Computed values

Sb2 Te1 (P4/nmm)
functional: PET-OMAD-S (machine-learned potential)
remark: doubtful: it includes the strain energy of another functional's geometry
formation enthalpy: 0.14 eV atom⁻¹

SnSSe, sheet
functional: HSE06@PBE
calculated band-gap energy: 1.66 eV

pyrite-type PdS2 (Pa-3)
functional: PBE+D3(BJ)
ρ: 5.568 g/cm3
avg. NN distance rNN: 2.199 Å
a: 5.881 Å
closest interatomic contact involving palladium: 2.493 Å
measured: PdS2 (orthorhombic, Pbca): density = 4.71 g/cm³

Ge2SeTe, sheet, +1.5% biaxial strain in its plane
functional: HSE06@PBE
calculated band-gap energy: 1.08 eV

manganese cadmium zinc oxide (MnCd2Zn5O8) (P3m1)
functional: GGA-PBEsol
ρ: 5.909 g/cm3
avg. NN distance rNN: 2.000 Å
a: 3.311 Å
c: 21.74 Å
average nearest-neighbor distance at the 4-coordinate Mn site: 2.007 Å

ordered Si0.5Ge0.5 (P63/mmc), +1.2% uniaxial strain along [11-20]
functional: PET-OMat-S (machine-learned potential)
remark: without LO-TO splitting
highest Γ-point phonon frequency: 459 cm-1
measured: Si0.5Ge0.5 (diamond-type random alloy, Fd-3m): highest zone-centre phonon = 490 cm⁻¹ (film, 300 K, Raman scattering)

yttrium scandium indium nitride (YSc2In2N5) (R-3m), -0.8% biaxial strain in the (0001) plane
functional: PET-OMAD-S (machine-learned potential)
cell volume per atom: 12.2 Å3/atom

2H-SiC (P63mc), +2.4% uniaxial strain along [1-100]
functional: PBEsol+D3
calculated band-gap energy: 2.12 eV
measured: unstrained SiC (2H, P63mc): band gap = 3.3 eV (298 K, indirect, approximate)